crystal  space group  system  experimental value  theory  remark  result
rhombohedral Co3Al3Ti2  R-3m, No. 166  -  -  DFT-r2SCAN  -  energy of formation -0.3 eV per atom
ZnSiO3  R3c  -  -  MACE-MPA-0 (machine-learned potential)  -  shear modulus (Hill average) 125.8 GPa; Young's modulus (Hill average) 318.0 GPa; elastic constant C11 451.5 GPa; elastic constant C12 181.1 GPa; elastic constant C13 106.8 GPa; elastic constant C33 357.2 GPa
rhombohedral ordered Ta0.2Nb0.8N  R-3m, No. 166  at 1.5 GPa  -  DFT-r2SCAN  -  theoretical band gap 0.0 eV
trigonal ordered W0.5Mo0.5AsBr  P3m1, No. 156  +1% biaxial strain in the (0001) plane  -  TASK  -  hole mass (harmonic mean over directions) 8.202 m_e
cubic CuZn3O4  P-43m, No. 215  -  -  DFT (LDA)  -  volume 11 Å³ per atom
tetragonal TaAs  I41md, No. 109  +1% uniaxial strain along [100]  -  DFT-HSE06  -  theoretical band gap 0.0 eV
monoclinic GaNaCl3Br  Cm, No. 8  Cm order with 50% unlike pairs  -  HSE06+BSE  doubtful: a label or description may not fit the structure that was computed  binding energy of the lowest direct exciton 1.508 eV
Ag4Al3GaTe8  Cm  -4.5% uniaxial strain along [001]  -  DFT-PBEsol  -  volume 30 Å³ per atom
tetragonal Ru4WTi5  P4/mmm, No. 123  at 2 GPa  -  vdW-DF3-opt1  -  density of states within about 0.2 eV of the Fermi level 0.482 states/eV per atom
hexagonal Ni2MgTe3  P6322, No. 182  -1.6% biaxial strain in the (0001) plane  -  PBEsol+SOC  -  density of states within about 0.4 eV of the Fermi level 0.591 states/eV per atom; energy relative to the unstrained cell 3.827 meV/atom; mean in-plane stress, positive in tension -1.826 GPa
mawsonite SnFe2Cu6S8  -  +3% biaxial strain in the (001) plane  unstrained SnFe2Cu6S8 (P-4m2): volume = 18.22 Å³/atom (diffraction)  DFT-PBEsol  not the ground state  volume 18 Å³ per atom
CuCl2  -  sheet, +2.4% uniaxial strain in its plane, at right angles to a shortest lattice vector, other dimensions held  -  DFT-PBEsol  doubtful: the gap is so narrow that the bands may be crossed or inverted  theoretical band gap 0.1 eV
monoclinic ordered In1.25Ga0.25Al0.5NSb  Pm, No. 6  -  -  PET-MAD-S 1.6 (machine-learned potential)  -  volume 22 Å³ per atom
monoclinic ordered RuAs1.5P0.5  Pm, No. 6  +2.4% biaxial strain in the (001) plane  -  PET-OMAD-S (machine-learned potential)  -  energy relative to the unstrained cell 17.76 meV/atom; mean in-plane stress, positive in tension 7.143 GPa
ilmenite-type NbLiO3  R-3, No. 148  +0.75% uniaxial strain along [1-100]  unstrained NbLiO3 (R-3): volume = 11.26 Å³/atom (diffraction)  DFT-HSE06  -  volume 11 Å³ per atom
orthorhombic Tl2SbBi  Ima2, No. 46  -  -  PET-OMat-S (machine-learned potential)  -  energy of formation 0.2 eV per atom
1T-HfS2  P-3m1  +1% uniaxial strain along [0001]  -  CHGNet 0.3.0+D3(BJ) (machine-learned potential)  -  volume 22 Å³ per atom
Pb5S2SeTe2  I4mm  at 4 GPa  -  DFT (LDA)  -  volume 27 Å³ per atom
CuPdNi2Al2  Amm2  -  -  DFT-r2SCAN  -  volume 12 Å³ per atom
tetragonal RhFe4Mn5  P4/mmm, No. 123  -  -  DFT (LDA)  -  net moment 1.5 μB per atom
orthorhombic NiLa4O8  Cmmm, No. 65  -  -  PBE0  -  theoretical band gap 2.8 eV
trigonal NpH3  P-3m1, No. 164  +1.2% biaxial strain in the (0001) plane  -  GAM  doubtful: the average over energy may be far from the value at the Fermi level itself, and can even change the other way  density of states within about 0.4 eV of the Fermi level 0.990 states/eV per atom
pyrite-type PbO2  -  -1% biaxial strain in the (001) plane  unstrained PbO2 (P42/mnm): volume = 13.88 Å³/atom (diffraction)  mBEEF  -  volume 13 Å³ per atom
tetragonal Cr7V  P4/mmm, No. 123  -  -  DFT-PBEsol  -  lowest optical phonon at the zone centre (negative if imaginary) 192.6 cm⁻¹
trigonal ordered WReSe2.5Te1.5  P3m1, No. 156  -  -  TM  -  density of states within about 0.4 eV of the Fermi level 0.446 states/eV per atom; spin polarisation near the Fermi level 10.96 %; largest spin moment on one atom 0.620 μB
trigonal Zn4HgCdTe6  P3m1, No. 156  -  -  GW (G0W0@r²SCAN)  -  theoretical smallest direct gap 1.334 eV
TaGeSb  P4/nmm  -  -  DFT (LDA)  -  theoretical band gap 0.0 eV
monoclinic CoFe5MnGe  P2/m, No. 10  -  -  BEEF-vdW  -  theoretical band gap 0.0 eV
Cu3Ag  Pm-3m  on the lattice of Pt3Ag  -  DFT (LDA)  -  density of states within about 0.2 eV of the Fermi level 0.372 states/eV per atom; mean Fermi velocity 8.916 10⁵ m/s
orthorhombic Pb2CaTe3  Immm, No. 71  -0.5% uniaxial strain along [010]  -  DFT-PBEsol  -  volume 33 Å³ per atom
rhombohedral InLaS2  R-3m, No. 166  +1.5% biaxial strain in the (0001) plane  -  DFT-HSE06  -  volume 30 Å³ per atom
tetragonal Pd3Co  P4/nmm, No. 129  -  -  PET-OMat-S (machine-learned potential)  -  volume 14 Å³ per atom